Simulation summary

Task: estimate the SevenNet-0+D3(BJ) (machine-learned potential) result for 2H-GaP (+1% uniaxial strain along [11-20], other dimensions held) (remark: without LO-TO splitting).
Answer: highest-frequency Γ mode without LO–TO splitting 325 cm^-1
Measurements on unstrained GaP (F-43m) find a highest zone-centre phonon of 364.8 cm⁻¹ (far-infrared ellipsometry).

Q: What does DFT-PBE give for beta-Sn (space group I41/amd) (-3% biaxial strain in the (001) plane)?
A: The a-axis length is 5.754 angstrom, the unit-cell parameter c is 3.293 angstrom, the D_calc is 7.231 g/cc, the average nearest-neighbor distance is 2.992 angstrom, the shortest bond length from Sn to its first coordination sphere is 2.992 angstrom and the longest Sn–neighbour distance in the first coordination sphere is 3.293 angstrom.
When unstrained Sn (A5, I41/amd) is measured, the density is 7.3 g/cm³ (298 K). When unstrained Sn (β, I41/amd) is measured, a = 5.83, c = 3.18 Å.

Task: estimate the MACE-MPA-0 (machine-learned potential) result for La₃NbO₇ (space group Cmcm, no. 63) (-4.5% uniaxial strain along [100]).
Answer: cell volume per atom 15.1 A^3/atom
Measurements on unstrained La3NbO7 (Cmcm) find a volume of 15.01 Å³/atom (diffraction).

Task: estimate the PET-OMat-S (machine-learned potential) result for Co₆FeNi₇ (space group P4/mmm, no. 123) (remark: without LO-TO splitting).
Answer: highest-frequency Γ mode without LO–TO splitting 242 cm^-1

Q: What does DFT-PBE give for Sc₂O₂S (space group I4/mmm, no. 139)?
A: The cell volume per atom is 14.2 A^3/atom.
In the lab, Sc2O2S (P63/mmc) shows a volume of 13.43 Å³/atom (diffraction).

Q: What does DFT-PBEsol give for VCrN₂ (space group P4/mmm, no. 123) (remark: doubtful)?
A: The D_calc is 6.421 g/cc, the average nearest-neighbor distance is 2.033 angstrom, the a-axis length is 2.886 angstrom, the unit-cell parameter c is 4.067 angstrom and the V-site bond length averaged over the 6 nearest neighbours is 2.038 angstrom.

Task: estimate the DFT-PBEsol result for CsBa (space group C2/m, no. 12) (-0.5% uniaxial strain along [010]).
Answer: density of states N(E) averaged over approximately E_F ± 0.2 eV 1.452 states/eV per atom, ΔE vs. the undeformed cell 0.046 meV/atom and uniaxial stress (tension positive) -0.023 GPa

Task: estimate the DFT-PBEsol result for YScNb₂O₈ (space group P2, no. 3) (-0.75% biaxial strain in the (001) plane).
Answer: longest Y–neighbour distance in the first coordination sphere 2.459 angstrom and lattice strain Δd/d_0 of the (001) planes 0.434 %

Q: What does DFT-PBEsol give for an atomically thin sheet of ZrSnSe₄ (-1% biaxial strain in its plane)?
A: The density of states N(E) averaged over approximately E_F ± 0.2 eV is 0.195 states/eV per atom, the ΔE vs. the undeformed cell is 2.145 meV/atom and the mean in-plane 2D stress (positive = tensile) is -0.760 N/m.

Task: estimate the PET-OMAD-S (machine-learned potential) result for alpha-MoGe₂ (+3.6% uniaxial strain along [100], other dimensions held).
Answer: ΔE vs. the undeformed cell 15.69 meV/atom and uniaxial stress (tension positive) 8.961 GPa

Task: estimate the PET-OMAD-S (machine-learned potential) result for TiTa (space group Pm-3m).
Answer: ΔE (vs. P6̄m2 phase) -22.22 meV/atom

Q: What does DFT-HSE06 give for BaSnHfZrO₆ (space group I4̄, no. 82)?
A: The calculated lowest direct bandgap is 3.699 eV.